Computed values

mBJ predicts that ZnHg$_3$Se$_4$ [Amm2] has a calculated band gap of 0.62 eV. PBEsol predicts that TiTaC [P2$_1$/m] has a density of states within about 0.2 eV of the Fermi level of 0.790 states/eV per atom, a Drude plasma energy (mean over directions) of 3.288 eV and a resistivity times mean free path, ρλ (mean over directions) of 13.31 10⁻¹⁶ Ω m². r²SCAN predicts that BaPdAs$_2$ [Cmcm] has a lowest optical phonon at the zone centre (negative if imaginary) of 36.75 cm⁻¹. As measured, unstrained CuSeO3 (Pnma) has a saturation moment per atom of 0.14 μB (powder, magnetometry). PBEsol gives cupric selenite [#11] (in the AgSeO3 lattice) a net magnetic moment of 0.12 μB/atom. PBEsol predicts that germanium ditelluride [Pbcn] (+2.25% [100]/[001] shear strain) (remark: without LO-TO splitting) has a highest zone-center phonon frequency of 155 cm-1. LDA gives BaMgSeS [Pmm2] an energy of mixing from BaMgS2 and BaMgSe2 in the Pmmn structure of 15.47 meV/atom. PET-OMAD-S (machine-learned potential) gives ZnWN$_2$ [P6$_3$/mmc] a volume of 9.8 Å³/atom. r²SCAN predicts that Na3Ba3P2Sb [P-62m] (remark: doubtful) has a static dielectric constant of 19.8. HSE03 gives Hf$_2$AlSi$_2$ [Immm] (ε$_{biax}$ = -1.6% in the (010) plane) a volume of 16.4 Å³/atom. OFR2 predicts that ZnAlSbTe [R3m] has a hole mass (harmonic mean over directions) of 0.213 m_e. r²SCAN gives Lu2OSeF2 [R-3m] (on the lattice of La2OSeF2) (remark: without LO-TO splitting) a highest zone-center phonon frequency of 526 cm-1. r²SCAN predicts that K$_2$SnNbO$_6$ [Fm$\bar{3}$m] has a density of 4.852 g/cm³, a mean distance to the nearest neighbour of 2.165 Å, a lattice constant a of 8.083 Å and a mean distance from the Sn site to its 6 nearest neighbours of 2.059 Å. HSE06 predicts that Al$_2$TaNbO$_8$ [Imm2] has a volume of 10.3 Å³/atom. PBEsol gives Ga$_3$AlAs$_3$Sb [R3m] a lowest optical phonon at the zone centre (negative if imaginary) of 41.37 cm⁻¹, a mean lattice thermal conductivity at 300 K of 21.66 W/(m K), a lattice thermal conductivity across the c axis at 300 K of 24.67 W/(m K) and a mean lattice thermal conductivity at 300 K with a single isotope of each element of 22.04 W/(m K). HSE06 gives Cd$_4$BeTe$_5$ [R3m] ([0001] axis strained uniaxially by +2%) a calculated band gap of 1.62 eV. Experimentally, HfO2 (P21/c) has a volume of 11.53 Å³/atom (diffraction). HSE06 predicts that rutile hafnium(IV) oxide has a volume of 12.6 Å³/atom. rVV10 gives Sn$_3$S$_2$Te$_4$ [P3m1] a calculated band gap of 0.00 eV. HSE06 gives TlMgAlCl$_6$ [P312] a bulk modulus of 21 GPa. BEEF-vdW predicts that BaSi2 [P6/mmm] (+1% uniaxial strain along [11-20]) has a density of states within about 0.2 eV of the Fermi level of 0.621 states/eV per atom, a mean Fermi velocity of 5.464 10⁵ m/s, an energy relative to the unstrained cell of -0.489 meV/atom and a uniaxial stress, positive in tension of -0.173 GPa. r²SCAN gives niobium(II) sulfide [P$\bar{6}$m2] (ε$_{biax}$ = -1% in the (10$\bar{1}$0) plane) a density of states within about 0.2 eV of the Fermi level of 0.592 states/eV per atom, a mean Fermi velocity of 5.774 10⁵ m/s, an energy relative to the unstrained cell of 3.580 meV/atom and a mean in-plane stress, positive in tension of -3.738 GPa. PBEsol predicts that YCuNiP$_2$ [I$\bar{4}$m2] has a formation energy of -0.90 eV/atom. HSE06 gives In$_5$Ga$_2$P$_7$ [R3m] a calculated smallest direct gap of 1.420 eV. TM predicts that BaSbAsO$_6$ [P312] (at 8 GPa) has a volume of 13.7 Å³/atom. SevenNet-0 (machine-learned potential) gives RbAgGe$_2$ [P4/mmm] (remark: doubtful: it relaxed to a cell whose proportions differ from the given one's by over 8%) a formation energy of 0.54 eV/atom.